When WSe2 (P63/mmc) is measured, the volume is 20.26 Å³/atom (diffraction). At the GFN1-xTB (tight binding) level, 2H-WSe2 shows an average volume per atom of 18.9 A^3/atom.

At the DFT-PBE level, TaSi3C4 [P3m1, #156] shows an average volume per atom of 11.4 A^3/atom.